Computed values

PdMn (space group #221), at 10 GPa / GGA-PBEsol / density of states within about 0.2 eV of the Fermi energy: 0.587 states/eV per atom / mean magnitude of the group velocity on the Fermi surface: 5.740 10⁵ m/s / spin polarization near EF: -45.97 % / highest spin magnetic moment among all atomic sites: 3.791 μ_B; vs observed: PdMn (CuAuI type, P4/mmm) at ambient pressure: ordered moment 4.4 μB (for Mn, 298 K, neutron diffraction)
PdSbI (space group #29), -1.5% biaxial strain in the (001) plane / PBE+D3(BJ) / atomic volume: 24.8 A^3/atom
Ga4Sn3Pb (space group I-42m) / DFT-LDA (remark: doubtful: it includes the strain energy of another functional's geometry) / E_form: 0.12 eV/atom
HgPSe₂ (space group #166) / PET-OMat-S (machine-learned potential) / B0: 58 GPa
gallium(III) arsenide / GGA-PBEsol / atomic volume: 22.7 A^3/atom; vs observed: volume 22.59 Å³/atom (diffraction)
manganese dioxide (space group #58), +3% uniaxial strain along [001] / GGA-PBE / density of states within about 0.2 eV of the Fermi energy: 0.152 states/eV per atom / highest spin magnetic moment among all atomic sites: 2.444 μ_B; vs observed: unstrained MnO2 (rutile, P42/mnm): ordered moment 2.34 μB (for Mn, neutron scattering)
LiCo2AlO4 (space group C2/m) / GGA-PBE / net magnetic moment μ: 0.75 Bohr magnetons per atom
RbMg₄ScAs₄ (space group #10), +3% biaxial strain in the (001) plane, other dimensions held / GGA-PBE / mh* (harmonic average over directions): 0.223 m_e
In₂AsP (space group #156), +2% biaxial strain in the (0001) plane, other dimensions held / DFT-LDA / calculated VBM–CBM gap: 0.00 eV
MnS2 (space group Fd-3m) / GGA-PBEsol (remark: doubtful: it includes the strain energy of another functional's geometry) / E_form: -0.58 eV/atom; vs observed: MnS2 (Pa-3): formation enthalpy -224 kJ/mol (298 K)
Ti₃Co₃Ge₂Si (space group #174), +1.5% biaxial strain in the (10-10) plane / DFT-LDA / density of states within about 0.2 eV of the Fermi energy: 0.799 states/eV per atom / highest spin magnetic moment among all atomic sites: 0.001 μ_B
In₂GaAlN₄ (space group #156), +1.5% biaxial strain in the (11-20) plane / SCAN / strain energy Es: 5.554 meV per atom / ⟨σ∥⟩ (tension positive): 4.697 GPa
HfWO4 (space group P4/mmm) / AM05 / density of states within about 0.2 eV of the Fermi energy: 0.708 states/eV per atom
Sr₃SnI₈ (space group #156) / optB88-vdW / atomic volume: 44.0 A^3/atom
Heusler MnRh₂Sn / r²SCAN+rVV10 / E_form: -0.63 eV/atom
2H-SnS2 (space group P-3m1) / PBE+D3(BJ) / calculated VBM–CBM gap: 1.23 eV; vs observed: band gap 2.1 eV (berndtite)
Ca₂LaCP (space group #99), at 4 GPa / PBEsol+SOC / density of states within about 0.2 eV of the Fermi energy: 0.290 states/eV per atom
Li₂TaNbSe₆ (space group #83) / GGA-PBEsol / E_form: -0.68 eV/atom
Cd2Zn2S3Se (space group P3m1) / GGA-PBE / calculated smallest valence-to-conduction band gap at the same k-point: 0.650 eV
IrNiSi₂ (space group #31) / optB88-vdW / E_form: -0.54 eV/atom
AlGa₂N₃ (space group #8) / GGA-PBEsol / theoretical density: 5.214 g cm⁻³ / average nearest-neighbor distance: 1.916 Å / cell parameter a: 11.62 Å / cell parameter along the b axis: 3.158 Å / c-axis lattice parameter: 7.494 Å / lattice angle β of the conventional cell: 105.1 °
W₄Se₅Te₃ (space group #8) / r²SCAN0 / calculated VBM–CBM gap: 1.89 eV
In₄PAs₂Sb (space group #156), P3m1 order with 10% unlike pairs / AM05 (remark: doubtful: it includes the strain energy of another functional's geometry) / relative energy vs. the P3m1 ordering with 20% heteroatomic pairs: -0.093 meV per atom
Hf₄RuN₅ (space group #139) / GGA-PBE / E_form: -1.34 eV/atom